Computed values

Within DFT-LDA, the Cu-Au-Sn compound Cu3Au2Sn (C2/m, #12) (ε_biax = -1% in the (010) plane) (remark: doubtful: it relaxed to a cell whose proportions differ from the given one's by over 8%) is found to have a V/N of 14.8 Å³ per atom. Ba2CdO3 (barium cadmium oxide) (Immm, #71) was studied in MACE-MPA-0 (machine-learned potential), where its V/N equals 19.7 Å³ per atom. the Mg-Ti-W compound MgTi2W (P4/mmm, #123) was studied in LAK, where its V/N equals 18.3 Å³ per atom. Mg2AgInSe4 (magnesium silver indium selenide) (I-42m, #121) (pressure: 1 GPa) was studied in r2SCAN meta-GGA, where its V/N equals 26.6 Å³ per atom. Hf2PdSi2 (hafnium palladium silicide) (Immm, #71) was studied in r2SCAN-L, where its V/N equals 16.5 Å³ per atom. Within PET-OMAD-S (machine-learned potential), MgHg2Zn2S5 (Imm2) is found to have a V/N of 22.2 Å³ per atom. Within r2SCAN meta-GGA, TaAs (R3m) is found to have a V/N of 17.6 Å³ per atom. Within r2SCAN+rVV10, wolframite-type magnesium molybdate (P2/c, #13) (ε_biax = -2.4% in the (001) plane) is found to have a V/N of 10.4 Å³ per atom. When unstrained MgMoO4 (C2/m) is measured, the volume is 13.23 Å³/atom (293 K, diffraction).